Simulation summary

Task: estimate the rev-vdW-DF2 result for GaCuPdBa (R3m, no. 160) (+1.5% (0001) biaxial strain).
Answer: average DOS within approximately ±0.2 eV of the Fermi level 0.603 states/eV per atom, mean magnitude of the group velocity on the Fermi surface 5.169 10⁵ m/s, ΔE vs. the undeformed cell 5.239 meV per atom and average of the two in-plane principal stresses (tension taken as positive) 2.073 GPa

Task: estimate the LDA result for Ni₃LaSi (P4mm, no. 99) (using the LaPd₃Si cell parameters).
Answer: average DOS within approximately ±0.2 eV of the Fermi level 0.872 states/eV per atom

Q: What does LAK give for Nb₃TaAsN₃ (Pmm2, no. 25)?
A: The average DOS within approximately ±0.2 eV of the Fermi level is 0.388 states/eV per atom.

Q: What does LDA give for SrRuO3 (Imma)?
A: The average DOS within approximately ±0.2 eV of the Fermi level is 0.665 states/eV per atom, the electron spin polarization in an energy window around EF is -7.30 % and the maximum local spin moment is 0.995 μB.
In experiments on SrRuO3 (Pnma), the ordered moment is 1.4 μB (for Ru, at a low temperature, by neutron diffraction, on a powder).

Task: estimate the WC result for Al₂InZnSr (Imm2, no. 44).
Answer: average DOS within approximately ±0.2 eV of the Fermi level 0.246 states/eV per atom

Q: What does LDA give for TiAu4 (I4/m) (+0.75% uniaxial strain along [100])?
A: The average DOS within approximately ±0.2 eV of the Fermi level is 0.684 states/eV per atom.

Q: What does HISS+SOC give for CuPd₂Ta (I4/mmm, no. 139)?
A: The average DOS within approximately ±0.2 eV of the Fermi level is 0.386 states/eV per atom and the mean magnitude of the group velocity on the Fermi surface is 2.598 10⁵ m/s.

Q: What does r2SCAN give for HfZnBi (I4/mmm) (on the lattice of TiZnBi)?
A: The average DOS within approximately ±0.2 eV of the Fermi level is 0.402 states/eV per atom.

Task: estimate the r2SCAN+rVV10 result for RuTi₂ (Cmcm, no. 63).
Answer: average DOS within approximately ±0.2 eV of the Fermi level 0.725 states/eV per atom and structural energy difference relative to the P4/mmm form -28.76 meV per atom

Q: What does PBEsol give for PtFeO₃ (R3̄, no. 148) (remark: not the ground state)?
A: The average DOS within approximately ±0.2 eV of the Fermi level is 0.895 states/eV per atom and the maximum local spin moment is 3.452 μB.

Task: estimate the MS-B86bl result for NbHf₂C₃ (P3̄m1, no. 164) (+1.6% strain applied along the [0001] axis).
Answer: average DOS within approximately ±0.2 eV of the Fermi level 0.255 states/eV per atom, ΔE vs. the undeformed cell 4.345 meV per atom and uniaxial stress (+ tensile, − compressive) 7.171 GPa

Q: What does PBEsol+SOC give for Co₂PtTi₃ (P4/mmm, no. 123)?
A: The average DOS within approximately ±0.2 eV of the Fermi level is 1.143 states/eV per atom, the maximum local spin moment is 0.423 μB and the largest magnitude of the atomic orbital moment μL is 0.018 μB.